Calculated properties

hexagonal Cs2Li7Pt14 (P-6, hexagonal) by r²SCAN → volume 19.9 Å³/atom
wolframite-type GaTaO4 (P2/c) by r²SCAN → volume 10.6 Å³/atom
hexagonal platinum monoboride (P-6m2, hexagonal) by r2SCAN+rVV10 → volume 11.6 Å³/atom; vs measured: PtB (P63/mmc): volume 9.91 Å³/atom (diffraction)
tetragonal BaCaH6Li2 (I-42m, tetragonal) by r²SCAN → volume 11.4 Å³/atom